Computed values

With TASK, we obtain for tetragonal BaSn2P2 (No. 105) a computed excess of the least direct gap over the band gap in TASK of 0.18 eV.
With HSE06, we obtain for trigonal BiZrRuO6 (No. 149) a computed least direct gap of 1.61 eV.
With r2SCAN, we obtain for orthorhombic SrGd2O4 (No. 62) a largest atomic moment of 6.85 μB, a magnetisation of 0.00 T and a lead of parallel spins over the best other order of -3 meV per magnetic atom. Measurements on it find an ordered moment of 6.8 μB (for Gd, 1.6 K, powder neutron diffraction).
Calculations on trigonal Ag25Bi3O18 (No. 147) (gap: own, wavelength: 248, period: 100, width: 30, height: 150) with r2SCAN+rVV10, with independent particles yield a film's refractive index n at 248 nm of 1.97 and a film's extinction coefficient k at 248 nm of 1.58.
Calculations on a (101)-oriented orthorhombic Cs2WO4 surface (No. 62) with r2SCAN+rVV10 yield a surface energy of 0.31 J/m².
With HSE06, we obtain for MgP4O6Cl10 (P-1) a computed least direct gap of 5.49 eV.
With r2SCAN+U, we obtain for triclinic Lu3CuO6 (No. 2) an energy of formation of -3.10 eV per atom.
With r2SCAN, we obtain for the (201) surface of Ti5Si4 (P41212) a work function of 4.18 eV.
With r2SCAN, we obtain for HgBeS2 (I-42d) (temperature: 300, carriers: holes, doping: 19) a ratio of the best axis's peak power factor with holes at 300 K by AMSET to the worst axis's at that doping of 1.2, a peak figure of merit with holes at 300 K for an assumed lattice of 0.28, a holes' deformation potential of 1.2 eV, an electronic permittivity, as AMSET was given it of 6.7 and a static permittivity, as AMSET was given it of 14.9.
Calculations on sulvanite-type Cu3TaS4 with Boltzmann equation in the hybrid HSE06 yield a share of the lattice thermal conductivity that is tunnelling between modes at 300 K by the Boltzmann equation in HSE06 of 2.10 %, a ratio of the best direction's lattice thermal conductivity to the worst's at 300 K by the Boltzmann equation in HSE06 of 1.00, a lattice thermal conductivity in its worst direction at 300 K by the Boltzmann equation in HSE06 of 4.75 W/(m K), a mean width of the phonons, as a share of their frequency, at 300 K by the Boltzmann equation in HSE06 of 2.86 % and a mean lattice thermal conductivity in HSE06 at 300 K of 4.75 W/(m K).
With r2SCAN+rVV10, we obtain for berndtite (SnS2) (No. 164) an electrons' distance to the next band at their edge of 3.42 eV, a holes' least distance to the next band, among the states near their edge of 0.02 eV, a hole mass in the lightest direction of 0.49 mₑ, a hole mass in the heaviest direction of 3.63 mₑ, a distance from the holes' edge to the other spin's of 0.00 eV and a holes' distance to the next band at their edge of 0.41 eV.
With Boltzmann equation in r2SCAN, with Fe's mass set to 27, we obtain for LaFeO3 perovskite (No. 62) (temperature: 300, grain: 20, mass of: Fe, mass: 27.0) (remark: without scattering by spins) a mean lattice thermal conductivity at 300 K by the Boltzmann equation in r2SCAN, with one element's mass changed of 4.88 W/(m K), a lattice thermal conductivity in its best direction at 300 K by the Boltzmann equation in r2SCAN, with one element's mass changed of 5.37 W/(m K), a lattice thermal conductivity in its worst direction at 300 K by the Boltzmann equation in r2SCAN, with one element's mass changed of 4.51 W/(m K), a ratio of the best direction's lattice thermal conductivity to the worst's at 300 K by the Boltzmann equation in r2SCAN, with one element's mass changed of 1.19, a mean lattice thermal conductivity with one isotope of each element at 300 K by the Boltzmann equation in r2SCAN, with one element's mass changed of 4.90 W/(m K) and a lattice thermal conductivity along a at 300 K by the Boltzmann equation in r2SCAN, with one element's mass changed of 4.51 W/(m K).
Calculations on SrZn2O3 (Immm) with r2SCAN yield a lattice thermal conductivity in its best direction at 300 K by the Boltzmann equation in r2SCAN of 5.00 W/(m K) and a rise in the lattice thermal conductivity in r2SCAN at 300 K with one isotope of each element of 0.6 %.
Calculations on AlSb (F-43m) with r2SCAN+rVV10 yield an energy of formation of -0.24 eV per atom. Experiment gives AlSb (F-43m) a formation enthalpy of -50.2 kJ/mol.
Calculations on a (111)-oriented cubic SnSe2 surface (No. 227) with r2SCAN yield a surface energy of 0.29 J/m².
Calculations on orthorhombic TiNi2Cu (No. 59) with r2SCAN yield a shear modulus of 72 GPa and a Young's modulus of 192 GPa.
Calculations on orthorhombic Zr3AlN (No. 63) with r2SCAN yield a shear modulus of 98 GPa and a Young's modulus of 240 GPa.
With r2SCAN+rVV10, from the optical spectrum, we obtain for rhombohedral La4Te3S (No. 166) a plasma energy of the free electrons of 2.85 eV.
Calculations on beta-Li3PO4 (Pmn21) with r2SCAN+rVV10 yield a shear modulus of 46 GPa and a Young's modulus of 116 GPa.
With r2SCAN, we obtain for monoclinic Cu2TiTe3 (No. 12) a transmittance of daylight through a film 200 nm thick of 0.00 %, a plasmonic quality −ε1/ε2 at 555 nm of 0.00, a reflectance at 555 nm of 41 % and a contrast of the reflectance between polarisations at 555 nm of 3 points.
With PBEsol, we obtain for tetragonal Nd6Zn5 (No. 139) a volume of 24.6 Å³ per atom.
With r2SCAN, we obtain for orthorhombic PrBO3 an energy of formation of -3.28 eV per atom.
Calculations on orthorhombic InAlSeS2 (No. 36) with r2SCAN+rVV10 with independent particles and HSE06's gap yield a spread of the onset of absorption between polarisations of 0.19 eV, an electronic permittivity by independent particles of 6.03 and an absorption coefficient at 589 nm of 0.00 per μm.
Calculations on a (001)-oriented monoclinic Ba3Sb2S7 surface (No. 15) with r2SCAN+rVV10 yield a surface energy of 0.37 J/m².
With r2SCAN, we obtain for Zr2PTe (R3m) a density of 6.57 g/cm³, an energy above competing phases of 76 meV/atom, a cohesive energy of 5.56 eV/atom and a states at Fermi level of 0.52 per eV per atom.
Calculations on rhombohedral YVNi2Sn2 (No. 160) with r2SCAN yield a volume of 18.9 Å³ per atom.
With Boltzmann equation in r2SCAN, with Au's mass set to 107.9, we obtain for trigonal Au2GaAlO4 (No. 164) (temperature: 300, mass of: Au, mass: 107.9) a mean lattice thermal conductivity at 300 K by the Boltzmann equation in r2SCAN, with one element's mass changed of 26.45 W/(m K), a lattice thermal conductivity in its best direction at 300 K by the Boltzmann equation in r2SCAN, with one element's mass changed of 26.46 W/(m K), a lattice thermal conductivity in its worst direction at 300 K by the Boltzmann equation in r2SCAN, with one element's mass changed of 26.44 W/(m K), a ratio of the best direction's lattice thermal conductivity to the worst's at 300 K by the Boltzmann equation in r2SCAN, with one element's mass changed of 1.00, a mean lattice thermal conductivity with one isotope of each element at 300 K by the Boltzmann equation in r2SCAN, with one element's mass changed of 26.59 W/(m K) and a mean width of the phonons, as a share of their frequency, at 300 K by the Boltzmann equation in r2SCAN, with one element's mass changed of 1.10 %.
With r2SCAN, at 300 K with vibrations, we obtain for tetragonal FeCuAl (No. 129) a volume at 300 K with vibrations by r2SCAN of 12.50 Å³ per atom.
With r2SCAN, we obtain for cubic NbMo7 (No. 225) a root-mean-square Fermi velocity of 4.72 10⁵ m/s, a plasma frequency along a of 6.87 eV, a plasma frequency along b of 6.87 eV and a plasma frequency along c of 6.87 eV.
With r2SCAN, from the optical spectrum, we obtain for rhombohedral Li2Cu2Si (No. 166) a plasma energy of the free electrons of 6.87 eV.
Calculations on monoclinic K2CaP2O6 (No. 12) with PBEsol, with HSE06's band energies yield an acoustic phonons' share of the electrons' resistance, to the nearest 5% of 0.00 %, a momentum relaxation time of electrons of 8 fs, an electron mobility from full matrix elements, along the best axis of 22 cm²/(V s), a size of the Seebeck coefficient with 10¹⁸ electrons per cm³, by that model of 410 μV/K, an electrons' density-of-states mass on HSE06's bands of 0.70 mₑ and a weighted electron mobility, the mobility times the density-of-states mass to the power 3/2 of 11 cm²/(V s).
With Ziman's formula (on r2SCAN's electron-phonon coupling, with PBEsol's spin-orbit correction), we obtain for tetragonal Hf2TaGe2 (No. 127) a rise of the phonon-limited resistivity with temperature at 300 K in r2SCAN, with any correction for spin-orbit coupling of 0.358 % per K.